Computed values

Formula  Space group  Case  observed  Theory  Result
Ca2LaSbO6  Pc, #7  temperature: 300  -  Boltzmann equation in r²SCAN  average κL (r2SCAN, 300 K) 2.22 W m-1 K-1; minimum principal component of κph(300 K) from the BTE at the r²SCAN level 2.13 W m-1 K-1; ratio of maximum to minimum directional lattice thermal conductivity at room temperature from the Boltzmann transport equation with the r2SCAN functional 1.07; r2SCAN average phonon linewidth-to-frequency ratio at room temperature 3.3 %; relative coherence contribution to the lattice thermal conductivity at room temperature (BTE, r2SCAN) 21 %
CaAl4  I4/mmm  -  -  DFT-PBEsol  logarithmically averaged phonon energy ħω_log 14.7 meV; London penetration depth λL in the clean limit 50 nm; clean-limit coherence length 1345 nm; product λ⟨ω²⟩ of EPC constant and mean square phonon frequency 210 meV²
TiTc3  Fm-3m  -  Ti0.25Tc0.75 (alloy, bcc, Im-3m): superconducting temperature = 5.1 K (polycrystal, as-cast, inductive)  anisotropic Eliashberg theory in PBEsol  Tc (aniso. Eliashberg) 12.6 K
rock-salt RbI  Fm-3m  -  volume = 49.47 Å³/atom (diffraction)  r²SCAN+rVV10  average volume per atom 49 Å^3/atom
TiCrRh2  Fm-3m, #225  -  -  DFT-PBE  site magnetic moment (max.) 2.94 Bohr magnetons; μ_0M_s 0.80 T; absolute value of the spin polarization at EF 68 %; energy advantage of parallel spin alignment over the best alternative arrangement 1 meV per magnetic atom
NdV2O6(IO3)  Pbcm, #57  -  -  DFT-r2SCAN  formation energy per atom -2.2 eV atom⁻¹
Ti2Cu  I4/mcm, #140  -  -  r²SCAN+rVV10  crystallographic density Dx 5.74 g/cm^3; formation energy ΔEcp relative to the most competing phases 105 meV/atom; E_coh 4.66 eV atom⁻¹; DOS at EF 0.94 per eV per atom
AcTeBr  Pmmn, #59  -  -  r²SCAN+D4  formation energy per atom -2.0 eV atom⁻¹